First-principles data

Q: What does PBEsol give for a nanosheet of VSe2?
A: The density of states within about 0.2 eV of the Fermi energy is 0.563 states/eV per atom, the spin polarisation in the vicinity of the Fermi level is -10.94 % and the maximum site-projected spin moment is 0.549 Bohr magnetons.

Q: What does PBEsol give for InGa2AlO6 [R3] (-1.2% biaxial strain in the (0001) plane) (remark: doubtful)?
A: The harmonic mean of the directional hole effective masses is 2.206 m₀.

Task: estimate the RPBE+SOC result for Pt3PdSi4 [Pm] (+1.5% uniaxial strain along [100], other dimensions held).
Answer: density of states within about 0.2 eV of the Fermi energy 0.246 states/eV per atom

Q: What does PET-OMat-S (machine-learned potential) give for CuAu-ordered InGaSb2?
A: The E − E(C222) is -128.2 meV/atom.

Task: estimate the PBEsol result for Pb2HfTiO6 [Pmm2].
Answer: V/N 13 Å³ per atom

Task: estimate the PBE+D3(BJ) result for NiAs-type BaO [P63/mmc] (+0.5% biaxial strain in the (0001) plane).
Answer: strain energy per atom 0.457 meV/atom and half-trace of the in-plane stress tensor (compression negative) 0.790 GPa

Q: What does r²SCAN give for Co2FeAl [Fm-3m] (remark: doubtful: it includes the strain energy of another functional's geometry)?
A: The formation energy is -0.4 eV atom⁻¹.
In the lab, Co2FeAl (alloy, Pm-3m) shows a formation enthalpy of -90 kJ/mol (298 K, high-temperature direct synthesis calorimetry).

Q: What does LDA give for TaMoCSn [Pmm2] (remark: doubtful: it includes the strain energy of another functional's geometry)?
A: The formation energy is 0.9 eV atom⁻¹.